First-principles data

## rhombohedral LaAlO3 (R-3c)
r²SCAN results
bulk modulus: 201 GPa
measured: bulk modulus 177 GPa (rhombohedral perovskite, XRD)

## NaNd3MnTi3O12 (P1, triclinic), (1-12) surface
r²SCAN results
surface formation energy: 1.17 J/m²

## BaY6Si3B6O24F2 (P3m1, trigonal), (01-11) surface
r²SCAN results
surface formation energy: 1.36 J/m²

## BiScO4 (P2/c, monoclinic), (100) surface
r2SCAN+rVV10 results
surface formation energy: 1.34 J/m²

## pyrochlore Lu2Sn2O7
r2SCAN+rVV10 results
bulk modulus: 197 GPa

## Cu6Zn3Sn3Se4S8 (Cm, monoclinic), (010) surface
r²SCAN results
surface formation energy: 0.49 J/m²

## Nb2Ni7 (C2/m, monoclinic), (13-1) surface, without spin polarization
r²SCAN results
surface formation energy: 2.65 J/m²

## Pd3Zn (I4/mmm)
r²SCAN results
D_calc: 10.96 g/cm^3
energy above the lowest-energy combination of other phases: 24 meV atom⁻¹
cohesive energy (E_coh): 3.77 eV/atom
DOS at E_F: 0.57 per eV per atom

## TlBS2 (R-3m, rhombohedral)
r2SCAN+rVV10 results
magnetization M: 0.00 μB/atom

## HfS2 (P-3m1, trigonal), element: S
r²SCAN results
formation energy of a surface S vacancy: 4.34 eV

## Y2Se3 (R-3m, rhombohedral)
r2SCAN+D4 results
bulk modulus: 28 GPa

## CoSi3P3 (P21, monoclinic)
r²SCAN results
enthalpy of formation: -0.32 eV/atom

## triclinic CuWO4 (P-1, triclinic)
r2SCAN+U+rVV10 results
shear modulus μ: 61 GPa
Young's modulus E: 161 GPa

## TiTa4W3 (Pmmm, orthorhombic)
GGA-PBEsol results
atomic volume: 16.6 A^3/atom

## GeAs2Te4 (R-3m, rhombohedral)
r2SCAN+D4 results
atomic volume: 27.6 A^3/atom

## Sc2Ge (Pnma, orthorhombic), (210) surface
r2SCAN+rVV10 results
surface formation energy: 1.50 J/m²